DFT results

Crystal; Symmetry; System; Method; Remark; Average volume per atom [Å3/atom]; expt.
orthorhombic zinc germanium nitride; -; uniaxially strained by +1.5% along [100]; GGA-PBEsol; -; 11.5; unstrained ZnGeN2 (Pna21): volume = 11.40 Å³/atom (diffraction)
SnO2; I-42d; -; r2SCAN meta-GGA; -; 22.4; SnO2 (P42/mnm): volume = 11.91 Å³/atom (diffraction)
Ir5Ni3; I-4m2; -2.4% biaxial strain in the (001) plane; HSE06 hybrid DFT; -; 12.5; -
orthorhombic tin germanide Sn3Ge2; Imm2, no. 44; uniaxially strained by -0.5% along [001]; r2SCAN meta-GGA; -; 29.9; -
trigonal indium gallium selenide In3GaSe4; P3m1, no. 156; uniaxially strained by -2.4% along [11-20]; r2SCAN+D3(BJ); -; 27.9; -
CsCl-type GaCo; -; -; r2SCAN meta-GGA; -; 11.5; volume = 11.92 Å³/atom (diffraction)
triclinic SnHgAg2S2Se2; P1, no. 1; -; MACE-MPA-0 (machine-learned potential); -; 27.3; -
triclinic C20H20F6O4PS12; P-1, no. 2; uniaxially strained by +1.5% along [010]; r2SCAN+D3(BJ); -; 11.8; unstrained C20H20F6O4PS12 (P-1): volume = 12.20 Å³/atom (293 K, diffraction)
tetragonal Sc3TaCo4 intermetallic; P4/mmm, no. 123; +2% equibiaxial strain in (001); r2SCAN meta-GGA; -; 15.1; -
cubic strontium copper titanium hydride SrCuTiH6; F-43m, no. 216; -; PET-OMat-S (machine-learned potential); -; 11.7; -
tetragonal barium strontium cobalt phosphide BaSrCo4P8; P4/mmm, no. 123; P = 12 GPa; MACE-MPA-0 (machine-learned potential); -; 15.4; -
trigonal ZnSiSe; P3m1, no. 156; -; r2SCAN+SOC; -; 18.4; -
rhombohedral Hg3Zn2SSe4; R3m, no. 160; -; GGA-PBEsol; -; 25.6; -
monoclinic arsenic selenide (As2Se3); C2/m, no. 12; uniaxially strained by -2% along [010]; HSE06+D3; -; 24.0; unstrained As2Se3 (C2/m): volume = 23.13 Å³/atom (diffraction)
tetragonal niobium selenide Nb2Se; P4/nmm, no. 129; -1% equibiaxial strain in (001); r2SCAN+D3(BJ); -; 18.5; unstrained Nb2Se (C2/m): volume = 18.51 Å³/atom (diffraction)
orthorhombic NbRh2Co intermetallic; Ama2, no. 40; -; HSE12; doubtful: the cells may be in different spin or electronic states, so their differences needn't come from the stated change; 13.4; -